First-principles data

Within PBE, a (11-20) slab of sodium yttrium sulfide (NaYS2) (R-3m) (4.0 Å film) is found to have an ionization potential (IP) of 5.64 eV.
an ordered Hf0.5Zr0.5O2(110) slab (I4_1/a) (5.4 Å film) was studied in HSE06@PBE, where its ionization potential (IP) equals 6.44 eV.
Within PBEsol, an ordered Sn0.5Ge0.5(11-20) slab (R-3m) (4.4 Å film, hydrogen-capped) is found to have an ionization potential (IP) of 4.87 eV.
a Lu2 N3 Y1(010) slab (Immm) (4.8 Å film) was studied in HSE06, where its ionization potential (IP) equals 3.40 eV.
a Pb3 Se2 Te1(100) slab (Immm) (4.5 Å film) was studied in LAK, where its ionization potential (IP) equals 4.68 eV.
Within PBEsol+D3(BJ), a 2D slab of beta-gallium selenide (1 layer) is found to have an ionization potential (IP) of 5.90 eV. When GaSe (phase not stated) is measured, the ionisation energy is 5.4 eV.
an α-cesium hydrogen difluoride(100) slab (I4/mcm) (9.2 Å film) was studied in HSE06@PBE, where its ionization potential (IP) equals 9.23 eV.
Within PBE, an Ag4 O4 W1(001) slab (I4/mmm) (7.3 Å film) is found to have an ionization potential (IP) of 5.05 eV.
A 2D slab of Se1 Te1 W1 (P6_3mc) (3 layers) was studied in PBE+D3(BJ) (remark: doubtful), where its ionization potential (IP) equals 3.47 eV.
Within revPBE, a w-boron nitride(11-20) slab (P6_3mc) (12.7 Å film) is found to have an ionization potential (IP) of 6.56 eV.
Within RPBE, a B1 Ga1 P2(11-20) slab (P3m1) (7.0 Å film) is found to have an ionization potential (IP) of 5.08 eV.
a Bi1 Ni2 Sb1 Y2(11-20) slab (R3m) (4.5 Å film) was studied in PBEsol, where its ionization potential (IP) equals 3.51 eV.
Within PBE, a Bi2 O1 Sr4(100) slab (I4/mmm) (10.1 Å film) is found to have an ionization potential (IP) of 2.76 eV.
Within PBEsol, the (0001) surface of α-quartz GeO2 (P3121) (5.7 Å film) is found to have an ionization potential (IP) of 8.14 eV.
a C6 Ge5 Si1(10-10) slab (P31m) (9.5 Å film) was studied in rVV10, where its ionization potential (IP) equals 4.65 eV.
a zinc-blende aluminum nitride(110) slab (15.5 Å film) was studied in r2SCAN+D3(BJ), where its ionization potential (IP) equals 5.84 eV. In experiments on AlN (P63mc), the ionisation energy is 9.5 eV (air-exposed epitaxial film, unchanged after sputter and anneal, synchrotron ARUPS).
Within RPBE, the (010) surface of Cu2InAlO4 (C2/m) (4.6 Å film) is found to have an ionization potential (IP) of 4.37 eV.
Within PBE+D3(BJ), the (110) surface of orthorhombic tridymite (SiO2) (C2221) (13.2 Å film) is found to have an ionization potential (IP) of 6.50 eV. In the lab, SiO2 (amorphous) shows an ionisation energy of 9.4 eV.
Within HSE06@PBE, a (110) slab of gallium phosphide (GaP) (11.6 Å film) is found to have an ionization potential (IP) of 5.75 eV. In experiments on it, the ionisation energy is 6.01 eV ((110) face).
Within LDA, a rutile hafnia(001) slab (9.6 Å film) is found to have an ionization potential (IP) of 6.34 eV.
Within HSE06@PBE, a (010) slab of hafnium silicate (HfSiO4) (Cmmm) (13.0 Å film) is found to have an ionization potential (IP) of 8.54 eV.
A 2D slab of β-magnesium chloride (1 layer) was studied in rev-vdW-DF2, where its ionization potential (IP) equals 8.38 eV.
Within HSE06, the (11-20) surface of SiGe (P-3m1) (5.9 Å film, hydrogen-capped) is found to have an ionization potential (IP) of 5.51 eV.
Within PBEsol, an Ag2 Ba1 S2(11-20) slab (P-3m1) (8.6 Å film) is found to have an ionization potential (IP) of 4.05 eV.